According to MACE-MPA-0 (machine-learned potential), layered Li2MnO3 (C2/m) (+1.5% uniaxial strain along [100]) (remark: not the ground state) has a volume per atom of 8.8 Å3/atom. When unstrained Li2MnO3 (C2/m) is measured, the volume is 8.24 Å³/atom (diffraction).
According to rev-vdW-DF2, PHF2 (No. 19) (-2.25% biaxial strain in the (001) plane) has a volume per atom of 12.9 Å3/atom.
At the GFN1-xTB (tight binding) level, Nb4SSe7 (No. 156) (-3% biaxial strain in the (0001) plane) shows a volume per atom of 16.5 Å3/atom.
At the DFT-PBE level, ScCr2Ge2 (P2/c) shows a volume per atom of 15.8 Å3/atom.
At the PBE+D3(BJ) level, NbSbBr (No. 156) (+0.5% biaxial strain in the (0001) plane) shows a volume per atom of 23.2 Å3/atom.
At the DFT (LDA) level, cyclododecasulfur (S) shows a volume per atom of 23.0 Å3/atom. In experiments on it, the volume is 26.05 Å³/atom (diffraction).
At the DFT-PBE level, cubic SrTiO3 (No. 221) (started as Pmmm) shows a volume per atom of 12.2 Å3/atom. As measured, it has a volume of 11.91 Å³/atom (diffraction).
According to PET-OMAD-S (machine-learned potential), SrPbTi2O6 (No. 225) (-1.5% uniaxial strain along [111]) has a volume per atom of 11.8 Å3/atom.
At the DFT-PBEsol level, alpha-Ti3AlC2 (+0.5% biaxial strain in the (0001) plane) shows a volume per atom of 12.5 Å3/atom.
According to DFT-PBEsol, delta-NbN has a volume per atom of 10.5 Å3/atom. As measured, NbN (Fm-3m) has a volume of 10.57 Å³/atom (diffraction).
At the optB88-vdW level, rock-salt AgF (Fm-3m) (+1.2% uniaxial strain along [001]) shows a volume per atom of 15.6 Å3/atom. In experiments on unstrained AgF (Fm-3m), the volume is 14.89 Å³/atom (diffraction).
According to PET-OMat-S (machine-learned potential), tetragonal SrHfO3 (No. 140) (at 2.5 GPa) has a volume per atom of 13.7 Å3/atom.